- Al1 Mg3 O6 Sc1 (space group Cm): MACE-MPA-0 (machine-learned potential) volume 12.0 Å³ per atom
- Cd1 Hg3 Se1 Te3 (space group Cm): Stillinger-Weber (force field) volume 32.2 Å³ per atom
- alpha-titanium (space group P63/mmc): PET-OMat-S (machine-learned potential) volume 17.3 Å³ per atom [lab value: volume 17.66 Å³/atom (diffraction)]
- N6 Nb1 Ta2 V3 (space group P31m): LDA volume 11.4 Å³ per atom
- Ag1 Ca1 (space group Cmcm): PBE volume 27.4 Å³ per atom [lab value: volume 27.22 Å³/atom (diffraction)]
- C1 Nb1 V1 (space group P3m1): PBEsol volume 12.2 Å³ per atom
- Al1 As1 In1 P1 (space group Pm): PET-OMAD-S (machine-learned potential) volume 24.0 Å³ per atom
- WC-type tantalum carbide (space group P-6m2): PBEsol volume 11.3 Å³ per atom [lab value: TaC (Fm-3m): volume 11.04 Å³/atom (diffraction)]
- rock-salt magnesium selenide (space group Fm-3m): LDA volume 19.6 Å³ per atom
- InAl3 (space group Pmmm): PBE volume 19.6 Å³ per atom
- As1 O6 Pb1 Sb1 (space group P312): MACE-MPA-0 (machine-learned potential) volume 14.3 Å³ per atom
- Cu4 Hg1 Se8 Si2 Zn1 (space group C2): PET-OMAD-S (machine-learned potential) volume 21.4 Å³ per atom